Simulation summary

ordered Ge0.875Si0.125 (No. 25), (100) plane strained biaxially by +3%
functional: GFN1-xTB (tight binding)
volume: 25 Å³ per atom

Gd3Mn2Ge3 (Cmcm)
functional: PBE+U
lattice constant a: 4.289 Å
lattice constant b: 10.99 Å
lattice constant c: 14.32 Å

Al2 Ga1 Sb3 (No. 156), +2.4% biaxial (10-10) strain at constant perpendicular cell length
functional: DFT-PBEsol
lowest optical phonon at the zone centre (negative if imaginary): 44.46 cm⁻¹

ordered Ge0.5Si0.5O2 (No. 82), (001) plane strained biaxially by +1.5%
functional: HSE06@PBE
calculated band gap: 6.5 eV

Co1 Ni1 Pt1 W1 (No. 47), (001) plane strained biaxially by +1.6%
functional: MACE-MPA-0 (machine-learned potential)
volume: 13 Å³ per atom

Al1 Ga1 O6 Sc2 (No. 8), -0.5% [100] uniaxial strain
functional: DFT-PBEsol
energy relative to the unstrained cell: 0.147 meV/atom
uniaxial stress, positive in tension: -0.473 GPa

Bi3 S6 Sb1, freestanding sheet
functional: DFT-PBEsol
calculated band gap: 0.8 eV

As1 Br4 Cu1 (No. 12), at p = 0.5 GPa
functional: PBE+D3(BJ)
longest distance from Br to its first shell of neighbours: 2.795 Å
change in volume: -2.648 %

In3 N7 Sc4 (No. 12)
functional: DFT-r2SCAN
hole mass (harmonic mean over directions): 0.498 m_e

ordered NbAs0.5P0.5 (No. 44)
functional: DFT-PBE
longest distance from Nb to its first shell of neighbours: 2.632 Å

Sn3SSe5 (P3m1)
functional: PBE+D3(BJ)
energy of formation: -0.4 eV per atom

ordered InP0.25As0.75 (No. 156)
functional: DFT-PBE
bulk modulus: 51 GPa

Co3 Rh1 (No. 221)
functional: DFT-PBEsol
calculated band gap: 0.0 eV

ZrPtS2Se2, sheet
functional: DFT-PBEsol
calculated band gap: 0.6 eV

Ag5Zn8 (I-43m), -1.5% uniaxial strain along [111]
functional: CHGNet 0.3.0 (machine-learned potential)
volume: 16 Å³ per atom
measured: unstrained Ag5Zn8 (I-43m): volume 15.62 Å³/atom (diffraction)

O4 Ta1 Ti1 (No. 65)
functional: DFT (LDA)
density of states within about 0.2 eV of the Fermi level: 0.618 states/eV per atom
largest spin moment on one atom: 0.000 μB

HgZnSSe (P3m1)
functional: DFT-r2SCAN
lowest optical phonon at the zone centre (negative if imaginary): 16.96 cm⁻¹

WPdGe (P-62m)
functional: PET-OMAD-S (machine-learned potential)
bulk modulus: 228 GPa

Al2 Ga3 N6 Sc1 (No. 156)
functional: PET-MAD-S 1.6+D3(BJ) (machine-learned potential)
volume: 11 Å³ per atom

6H-ZnSe (P63mc), -1.5% uniaxial strain along [1-100]
functional: RPBE
mean electron mass: 0.11 electron masses
measured: unstrained ZnSe (F-43m): electron mass 0.145 m_e (single crystal, polaron mass, cyclotron resonance)

ordered Hf0.5Ti0.5Si (No. 31), +2% [100] uniaxial strain
functional: SevenNet-0 (machine-learned potential)
volume: 16 Å³ per atom

WAsBr, sheet, +2% biaxial strain in its plane
functional: DFT-PBEsol
remark: without LO-TO splitting
top optical phonon: 270 cm⁻¹

ordered Ga0.5Al1.5O3 (No. 148), R-3 ordering, 50% unlike pairs
functional: MACE-MPA-0 (machine-learned potential)
energy relative to the R3 order: 3.215 meV/atom

Mo1 Te4 V1, freestanding sheet
functional: DFT-PBE
remark: doubtful
work function: 4.8 eV